Simulation summary

[PBE0] ordered CdSe0.5Te0.5 (space group P-4m2, No. 115), under uniaxial strain of -2.25% in the [001] direction: calculated minimum direct band gap = 1.763 eV
[PBEsol] InAuI2 (space group C2/m) (remark: without LO-TO splitting): highest optical phonon frequency at Γ = 194 cm^-1
[r2SCAN+D4] KCuCl2 (space group I-42d, No. 122), +1.5% biaxial strain parallel to (001), zero out-of-plane strain: static dielectric constant κ = 9.9
[HSE06] Ga3Al2P4Sb (space group R3m, No. 160): mean atomic volume = 22.0 Å³/atom
[r2SCAN] In3GaP3Sb (space group R3m): mean atomic volume = 26.5 Å³/atom
[PBEsol] ScRh2Pt (space group P4/mmm): bulk modulus K = 219 GPa
[r2SCAN+rVV10] LiCu2Si (space group Fm-3m, No. 225): mean atomic volume = 11.5 Å³/atom [experimental value: volume 12.04 Å³/atom (diffraction)]
[r2SCAN] RhZnCu4 (space group F-43m): λep = 0.360, electron mean free path at 300 K = 7.383 nm
[PBEsol] iridium, (111) in-plane biaxial strain of +0.8%: ab-plane ρ × λ = 3.688 10⁻¹⁶ Ω m², ρ0λ along c = 3.782 10⁻¹⁶ Ω m², energy relative to the unstrained structure = 4.570 meV/atom, ⟨σ∥⟩ (tension positive) = 6.363 GPa
[r2SCAN+D3(BJ)] Br4I3Cl (space group Imm2, No. 44) (remark: doubtful: it relaxed to a cell whose proportions differ from the given one's by over 8%): calculated electronic band gap = 1.31 eV
[HISS] YMn2Ga2C (space group P4/mmm, No. 123): N(E) within ~0.2 eV of EF = 0.299 states/eV per atom, degree of spin polarisation around EF = -10.92 %, G_VRH = 68.12 GPa, VRH Young's modulus = 165.8 GPa, elastic constant C11 = 206.4 GPa, elastic constant C12 = 62.82 GPa
[WC] La3MgN (space group P4/mmm, No. 123): N(E) within ~0.2 eV of EF = 0.897 states/eV per atom
[WC] Ca2NiRh (space group Immm): N(E) within ~0.4 eV of EF = 0.571 states/eV per atom
[HSE06] HfTiNbN3 (space group I4mm, No. 107), at 1.5 GPa: N(E) within ~0.2 eV of EF = 0.249 states/eV per atom
[PBEsol] CaTl2Cl4 (space group C2/m): mean atomic volume = 29.1 Å³/atom
[r2SCAN-L] Sc2SiSe (space group R-3m, No. 166): ΔHf = -1.26 eV per atom
[HSE06] Pb4GeSn3 (space group Cmm2), +3.6% uniaxial strain along [001], other dimensions held: calculated electronic band gap = 0.00 eV
[PET-MAD-S 1.6 (machine-learned potential)] MoRu7 (space group Fmm2, No. 42) (remark: without LO-TO splitting): highest optical phonon frequency at Γ = 238 cm^-1
[PET-MAD-S 1.6 (machine-learned potential)] Cd2SnGeP4 (space group I-4, No. 82): frequency of the lowest Γ-point optical mode (negative values denote imaginary frequencies) = 62.49 cm^-1, mean phonon thermal conductivity κph at a temperature of 300 K = 13.67 W m⁻¹ K⁻¹, κL perpendicular to c at 300 K = 13.82 W m⁻¹ K⁻¹, lattice thermal conductivity in the c direction at 300 K = 13.37 W m⁻¹ K⁻¹, isotropic average of the lattice thermal conductivity tensor at 300 K in the absence of isotopic disorder = 14.32 W m⁻¹ K⁻¹
[TM] Sr2LaNi (space group P4mm), on the lattice of Ca2LaNi: N(E) within ~0.2 eV of EF = 0.901 states/eV per atom, Fermi-surface average of vF = 2.503 10⁵ m/s
[TM] ordered GaP0.2As0.8 (space group I-4m2, No. 119), (001) in-plane biaxial strain of -0.8% (remark: doubtful: the cell may not be fully relaxed): calculated electronic band gap = 1.13 eV [experimental value: unstrained GaP0.2As0.8 (alloy, F-43m): band gap 1.65 eV (300 K, direct, electroreflectance)]
[PBEsol] Be2Zn3SSe4 (space group R3m, No. 160), at 6 GPa: static dielectric constant κ = 8.5
[HSE06] TiRuC (space group Pmn2_1, No. 31) (remark: doubtful: it includes the strain energy of another functional's geometry): ΔHf = -0.57 eV per atom
[PET-OMAD-S (machine-learned potential)] LiNbO3-type zinc metagermanate: mean atomic volume = 9.5 Å³/atom
[SevenNet-l3i5 (machine-learned potential)] K6O2Te (space group P-31m): frequency of the lowest Γ-point optical mode (negative values denote imaginary frequencies) = 53.77 cm^-1
[MS1] aluminum nitride, +2.25% shear, axes [0001] and [1-100]: energy relative to the unstrained structure = 1.981 meV/atom, σ_shear = 2.713 GPa
[r2SCAN+D3(BJ)] arsenic selenide (space group P-3m1, No. 164), (0001) in-plane biaxial strain of +2.4%: mean atomic volume = 24.0 Å³/atom [experimental value: unstrained As2Se3 (P21/c): volume 25.62 Å³/atom (diffraction)]
[r2SCAN] Au2In2BiSb (space group P-4m2, No. 115): mean atomic volume = 25.8 Å³/atom
[PBEsol] Ag2MgSnCl6 (space group R3, No. 146): electron effective mass = 0.89 mₑ
[MACE-MPA-0 (machine-learned potential)] RuPdZn2 (space group Fm-3m, No. 225) (remark: without LO-TO splitting): highest optical phonon frequency at Γ = 181 cm^-1
[LDA (VWN)] TiAg2 (space group P6/mmm, No. 191): N(E) within ~0.4 eV of EF = 0.830 states/eV per atom
[r2SCAN] PbFCl-type lanthanum fluoride sulfide: frequency of the lowest Γ-point optical mode (negative values denote imaginary frequencies) = 92.38 cm^-1, mean phonon thermal conductivity κph at a temperature of 300 K = 4.902 W m⁻¹ K⁻¹, κL perpendicular to c at 300 K = 5.062 W m⁻¹ K⁻¹, lattice thermal conductivity in the c direction at 300 K = 4.583 W m⁻¹ K⁻¹, isotropic average of the lattice thermal conductivity tensor at 300 K in the absence of isotopic disorder = 4.908 W m⁻¹ K⁻¹